First-principles data

DFT-HSE06 gives MgP2O6 (C2/m, No. 12) a cell volume per atom of 11.4 Å3/atom. DFT (LDA) predicts that NaCdPO4 (I-4, No. 82) has a cell volume per atom of 14.7 Å3/atom. In experiments on NaCdPO4 (Pna21), the volume is 12.71 Å³/atom (diffraction). DFT-HSE06 predicts that Ta10SiGe (C2/m) has a cell volume per atom of 17.4 Å3/atom. Stillinger-Weber (force field) gives Cd3Zn2Se2Te3 (R3m, No. 160) a cell volume per atom of 29.2 Å3/atom. DFT (LDA) predicts that NbIr (P4/mmm, No. 123) (ε_[100] = -1%, uniaxial) has a cell volume per atom of 15.3 Å3/atom. In experiments on unstrained NbIr (P4/mmm), the volume is 15.65 Å³/atom (diffraction). DFT-PBEsol predicts that AlZn3 (R-3m, No. 166) (+1.5% (0001) biaxial strain) has a cell volume per atom of 15.0 Å3/atom. PET-MAD-S 1.6 (machine-learned potential) predicts that RaCaSe2 (R-3m, No. 166) has a cell volume per atom of 32.8 Å3/atom. DFT-HSE06 gives Ga5P2As2Sb (R3m, No. 160) a cell volume per atom of 23.0 Å3/atom. r2SCAN+rVV10 gives Lu2TiO5 (C2/c) a cell volume per atom of 12.4 Å3/atom. DFT-PBEsol predicts that CaAg3Au2 (Imm2, No. 44) has a cell volume per atom of 19.2 Å3/atom. Tersoff (force field) gives Ge (P43212) a cell volume per atom of 21.8 Å3/atom. In the lab, it shows a volume of 20.45 Å³/atom (diffraction). HSE06+D3(BJ) gives Hf3Se4Te2 (C2/m, No. 12) (-3% (100) biaxial strain) a cell volume per atom of 24.6 Å3/atom.